Computed values

When HgMgSe$_5$Zn$_3$ [R3m, rhombohedral] is calculated with GGA-PBEsol, the cell volume per atom is 24.3 Å3/atom. We ran vdW-DF3-opt1 on ordered SrTe$_{0.5}$S$_{0.5}$ [P4/mmm, tetragonal] and found that its cell volume per atom is 31.6 Å3/atom. When BiGaO$_3$ [Pcca, orthorhombic] (+2.4% uniaxial strain parallel to [001]) is calculated with r²SCAN+D4, the energy relative to the unstrained structure is 1.751 meV/atom and the uniaxial stress σ (positive in tension) is 1.704 GPa. We ran r²SCAN on Cs2Sn2Cl5I [Amm2] (-1% biaxial strain in the (001) plane) and found that its energy relative to the unstrained structure is 1.232 meV/atom and its half-trace of the in-plane stress tensor (compression negative) is -0.538 GPa. When ZrMo2N [P4/nmm] is calculated with HSE (remark: doubtful; without LO-TO splitting), the maximum zone-center phonon frequency (no LO-TO splitting) is 567 cm^-1. We ran GGA-PBEsol on Li3Ga [Fm-3m] and found that its N(E) within ~0.2 eV of E$_F$ is 0.393 states/eV per atom and its Fermi velocity averaged over the Fermi surface is 8.130 10⁵ m/s. When GeS$_2$ [Fdd2, orthorhombic] ([001]–[010] shear strain: +3%) is calculated with GGA-PBEsol, the calculated bandgap energy is 2.35 eV. Experiment gives unstrained GeS2 (amorphous, glass) an optical gap of 3.2 eV (approximate). When SnPbC3Si3 [Pm] is calculated with GGA-PBEsol, the mean C–neighbor distance (4 nearest neighbors) is 2.085 Å. We ran HSE06+D3(BJ) on ordered GaTe$_{0.5}$S$_{0.5}$ [R3m, rhombohedral] (pressure: 2 GPa) and found that its calculated bandgap energy is 1.15 eV. When Cd$_3$CoNi$_2$Pt$_6$ [C2/m, monoclinic] is calculated with GGA-PBEsol, the avg. NN distance at the Cd site (12 neighbors) is 2.757 Å. When BHfInTi$_2$ [P4/mmm, tetragonal] is calculated with r²SCAN, the a is 4.353 Å, the lattice constant c is 4.535 Å, the mass per unit volume is 7.725 g/cm^3 and the average nearest-neighbor distance is 2.375 Å. When Lu$_3$Zr [Pm$\bar{3}$m, cubic] is calculated with GGA-PBEsol, the electrical resistivity at 300 K is 57.1 μΩ cm. We ran r²SCAN on PdRh$_2$Zn$_3$ [P4/mmm, tetragonal] ((100)-plane biaxial strain: +1%, cell clamped out of plane) and found that its N(E) within ~0.2 eV of E$_F$ is 0.376 states/eV per atom, its energy relative to the unstrained structure is 3.208 meV/atom and its half-trace of the in-plane stress tensor (compression negative) is 3.721 GPa. When w-BN [P6$_3$mc, hexagonal] ([11$\bar{2}$0]–[1$\bar{1}$00] shear strain: +0.75%) is calculated with TPSS, the calculated bandgap energy is 5.26 eV. In experiments on unstrained BN (phase not stated), the band gap is 6.4 eV (300 K, indirect). When AlBGa$_3$N$_5$ [R3m, rhombohedral] is calculated with GGA-PBEsol, the hole effective mass (harmonic mean over directions) is 0.562 m_0, the shear modulus (VRH average) is 60.05 GPa, the E$_{VRH}$ is 164.4 GPa, the elastic tensor component C$_{11}$ is 268.4 GPa and the elastic tensor component C$_{12}$ is 226.0 GPa. When Ge$_2$Lu$_2$O$_7$ [C2/m, monoclinic] is calculated with r²SCAN (remark: without LO-TO splitting), the maximum zone-center phonon frequency (no LO-TO splitting) is 986 cm^-1. When Hf$_2$O$_7$Pb$_3$ [I4/mmm, tetragonal] is calculated with HSE, the calculated bandgap energy is 3.05 eV. When GaPbIO6 [P312] is calculated with evGW0@r²SCAN, the calculated bandgap energy is 4.34 eV. We ran HISS on LaRu2B2 [Fddd] and found that its cell volume per atom is 14.8 Å3/atom. We ran r²SCAN on N$_6$Ta$_2$VZr$_3$ [P$\bar{6}$m2, hexagonal] and found that its cell volume per atom is 11.0 Å3/atom. When Ba$_2$O$_6$RuSr [I4/m, tetragonal] is calculated with r²SCAN (remark: not the ground state), the formation energy from the elements is -2.35 eV atom⁻¹. When ordered SrSi$_{1.5}$Ge$_{0.5}$ [Pmm2, orthorhombic] is calculated with GGA-PBEsol, the cell volume per atom is 23.1 Å3/atom. When La2PdIrMg4 [Amm2] (on the lattice of La2PdIrIn4) is calculated with r²SCAN, the average nearest-neighbor distance is 2.767 Å and the avg. NN distance at the Mg site (12 neighbors) is 3.212 Å. We ran PET-OMat-S (machine-learned potential) on InN$_6$Y$_5$ [P2/m, monoclinic] and found that its lowest q = 0 optical phonon frequency ν$_{opt}$ (minus sign if imaginary) is 86.27 cm^-1. When D022 MoNi$_3$ is calculated with SCAN+rVV10, the cell volume per atom is 11.4 Å3/atom. Measurements on MoNi3 (Pmmn) find a volume of 11.90 Å³/atom (diffraction). We ran HSE on Sr2MnO2F2 [I4/mmm] (on the lattice of Sr2CuO2F2) (remark: doubtful: the cells may be in different spin or electronic states, so their differences needn't come from the stated change) and found that its net spin moment is 0.69 μ_B/atom. When Li3LaAs2 [P-3m1] is calculated with MS1, the calculated bandgap energy is 0.70 eV. When Pd$_2$TaZn [Fmmm, orthorhombic] is calculated with r²SCAN, the cell volume per atom is 15.0 Å3/atom. We ran LDA on As2SSe2 [R-3m] (+3% biaxial strain in the (0001) plane) and found that its cell volume per atom is 21.3 Å3/atom. When N$_2$ScV$_2$ [Immm, orthorhombic] is calculated with MACE-MPA-0 (machine-learned potential), the lowest q = 0 optical phonon frequency ν$_{opt}$ (minus sign if imaginary) is 156.2 cm^-1. We ran r²SCAN+rVV10 on BiK$_3$MgO$_6$Zn [C2, monoclinic] and found that its CBM effective mass is 0.45 m_0. We ran GGA-PBEsol on Ga$_5$IrY [P4/mmm, tetragonal] and found that its elastic tensor component C$_{33}$ is 175.9 GPa, its elastic tensor component C$_{44}$ is 51.64 GPa, its ν (Hill average) is 0.288, its aggregate compressional wave velocity V$_P$ is 4.490 km s⁻¹, its aggregate shear-wave velocity V$_S$ is 2.450 km s⁻¹ and its Debye temperature from elastic wave velocities is 311.7 K.